InGaAl5P7 (R3m) was studied in hybrid DFT (HSE06), where its computed largest energy gap near the Fermi level equals 1.778 eV and its computed energy gap between occupied and unoccupied states equals 1.778 eV.
Within WC, Ge incorporated on the Li sublattice (site 1 of 3) in Li7TaO6 (R3) (1 of 14 replaced) is found to have a computed largest energy gap near the Fermi level of 2.727 eV and a computed energy gap between occupied and unoccupied states of 0.000 eV.
Within hybrid DFT (HSE06), Ge4SeTe3 (Pm) is found to have a computed largest energy gap near the Fermi level of 0.660 eV and a computed energy gap between occupied and unoccupied states of 0.660 eV.
Within hybrid DFT (HSE06), Ge incorporated on the P sublattice (next to 2 Al and 2 In) in ordered In0.625Al0.375P0.25As0.75 (Cm) (1 of 4 replaced) is found to have a computed largest energy gap near the Fermi level of 1.043 eV and a computed energy gap between occupied and unoccupied states of 0.000 eV.
A neutral missing Sc atom (site 5 of 6) in YSc6GaN8 (Pmm2) (supercell size: 32 atoms) was studied in hybrid DFT (HSE06) (remark: doubtful: the moment doesn't fit the electron count, so bands are partly filled on this k-mesh), where its computed largest energy gap near the Fermi level equals 0.545 eV, its computed energy gap between occupied and unoccupied states equals 0.000 eV, its net spin magnetisation per cell equals 2 μB and its largest single-site spin moment (m_max) equals 0.576 μB.
Within hybrid DFT (HSE06), Pb incorporated on the In sublattice in InSnBr3 (R3c) (1 of 6 replaced) is found to have a computed largest energy gap near the Fermi level of 1.778 eV and a computed energy gap between occupied and unoccupied states of 0.000 eV.
Cs4RbCuO2Se (P4/mmm) was studied in r2SCAN+rVV10, where its computed largest energy gap near the Fermi level equals 0.875 eV and its computed energy gap between occupied and unoccupied states equals 0.875 eV.
half-Heusler ZrPdGe (F-43m) was studied in GW (G0W0 from PBE), where its computed largest energy gap near the Fermi level equals 0.924 eV and its computed energy gap between occupied and unoccupied states equals 0.924 eV.
Within hybrid DFT (HSE06), P incorporated on the N sublattice in CuBC4N4 (P-43m) (1 of 16 replaced) is found to have a computed largest energy gap near the Fermi level of 4.082 eV and a computed energy gap between occupied and unoccupied states of 4.082 eV.
Ge3PO4F3 (P1) was studied in HISS, where its computed largest energy gap near the Fermi level equals 5.869 eV, its computed energy gap between occupied and unoccupied states equals 5.869 eV, its G_H equals 8.39 GPa, its polycrystalline Young's modulus (Hill) equals 19.72 GPa and its ν_VRH equals 0.175.
Sc4In3N7 (Immm) was studied in DFT (r2SCAN), where its computed largest energy gap near the Fermi level equals 1.836 eV and its computed energy gap between occupied and unoccupied states equals 1.836 eV.
Within HSE06+D3(BJ), Mg incorporated on the Al sublattice in AlSBr (C2/m) (1 of 12 replaced) is found to have a computed largest energy gap near the Fermi level of 3.205 eV, a computed energy gap between occupied and unoccupied states of 1.110 eV, a net spin magnetisation per cell of 1 μB and a largest single-site spin moment (m_max) of 0.466 μB.
In the lab, undoped HfS1.6Se0.4 (alloy, P-3m1) shows a band gap of 1.73 eV (300 K, optical absorption edge). A neutral Se-on-S antisite defect (site 8 of 8) in ordered HfS1.6Se0.4 (P3m1) (supercell size: 45 atoms) was studied in HSE06+D3(BJ), where its computed largest energy gap near the Fermi level equals 1.335 eV and its computed energy gap between occupied and unoccupied states equals 1.335 eV.
Within SCAN0, a neutral missing O atom in Rb2K2OBr2 (I4/mmm) (supercell size: 35 atoms) is found to have a computed largest energy gap near the Fermi level of 1.811 eV.
Al incorporated on the Ga sublattice (site 2 of 2) in In2GaN3 (R3) (1 of 8 replaced) was studied in DFT (PBEsol), where its computed largest energy gap near the Fermi level equals 0.206 eV and its computed energy gap between occupied and unoccupied states equals 0.206 eV.
Within hybrid DFT (HSE06), Ga incorporated on the Zn sublattice in ordered Cd0.25Hg0.5Zn0.25Te (P-42m) (1 of 4 replaced) is found to have a computed largest energy gap near the Fermi level of 0.589 eV and a computed energy gap between occupied and unoccupied states of 0.000 eV.